DFT results

## AuIn5 (No. 123)
DFT-PBEsol results
volume: 24 Å³ per atom

## lithium orthovanadate (Li3VO4) (No. 12)
DFT-HSE06 results
volume: 8 Å³ per atom
expt.: Li3VO4 (Pmn21): volume 10.65 Å³/atom (diffraction)

## ScPd5Al4 (No. 123)
DFT (LDA) results
volume: 14 Å³ per atom

## Ga7NP3Bi3 (No. 160)
PET-OMat-S (machine-learned potential) results
volume: 24 Å³ per atom

## PtAlGe (No. 216)
DFT-r2SCAN results
volume: 17 Å³ per atom

## AlSCl (No. 156), [1-100] axis strained uniaxially by +0.5%
PET-OMAD-S+D3(BJ) (machine-learned potential) results
volume: 22 Å³ per atom

## Ag2ZnGeSe2S2 (No. 5)
DFT-HSE06 results
volume: 23 Å³ per atom

## SrPdCd4 (No. 216)
DFT-r2SCAN results
volume: 22 Å³ per atom